DFT results

trigonal MoVSi4C6 (space group #156) | PBEsol | elastic constant C33 453.1 GPa | elastic constant C44 84.25 GPa | polycrystalline Poisson's ratio ν (Hill average) 0.267 | polycrystalline longitudinal elastic wave velocity vl 9.518 km/s | polycrystalline transverse sound velocity 5.366 km/s | elastic Debye temperature θD 802.2 K
MgCdZnS3 (space group P63mc) | PBEsol | harmonic mean of the directional hole effective masses 0.611 mₑ | Hill-averaged shear modulus GH 20.84 GPa | polycrystalline Young's modulus (Hill) 56.37 GPa | elastic constant C11 91.86 GPa | elastic constant C12 51.12 GPa
MoPt2-type Pt2W, external pressure of 4 GPa | PBEsol | volume per atom 15 Å3/atom
tetragonal GaZn2LiO4 (space group #121) | r2SCAN | lattice thermal conductivity at 300 K, averaged over x, y and z 23.92 W/m·K | lattice contribution to the thermal conductivity normal to the c axis at 300 K 21.72 W/m·K | κL along the c axis at 300 K 28.33 W/m·K | orientation-averaged phonon thermal conductivity at 300 K for isotopically pure material 25.40 W/m·K
ScZrRuIr (space group F-43m) | MACE-MPA-0 (machine-learned potential) | B0 170 GPa
trigonal NbHfLaO6 (space group #163) | r2SCAN-L (remark: doubtful) | conduction-band effective mass 3.63 mₑ
trigonal WVHf (space group #156) | TM | volume per atom 17 Å3/atom
hexagonal zinc sulphide, under uniaxial strain of -0.8% in the [11-20] direction | PBEsol | calculated band-gap energy 2.1 eV; vs measured: unstrained ZnS (2H, P63mc): band gap 3.91 eV (2 K, gap at Gamma)
tetragonal VTiSi (space group #129), under uniaxial strain of -2% in the [100] direction | HSE06 | lowest zone-centre optic mode frequency (negative when imaginary) 168.9 cm-1
tetragonal PtSeO4 (space group #82) | SCAN | volume per atom 13 Å3/atom
monoclinic PdKRb2Cl4F2 (space group #12) | PBEsol | calculated band-gap energy 0.0 eV
CsK2Al3Bi3H3 (space group R3) | PBEsol | conduction-band effective mass 0.06 mₑ
tetragonal PbSiS4 (space group #82), at the lattice parameters of GeSiS4 | DSH | calculated band-gap energy 2.0 eV
costibite cobalt antimony sulfide (space group #31) | MACE-MPA-0 (machine-learned potential) | volume per atom 17 Å3/atom; vs measured: volume 17.15 Å³/atom (diffraction)
chalcopyrite zinc germanium phosphide (space group #122), under biaxial strain of +0.5% in the (110) plane | rSCAN | calculated minimum vertical band gap 1.675 eV; vs measured: unstrained ZnGeP2 (chalcopyrite, I-42d): smallest direct gap 2.34 eV (298 K, at Gamma)
tetragonal InYN2 (space group #141) | HSE06 | calculated minimum vertical band gap 2.390 eV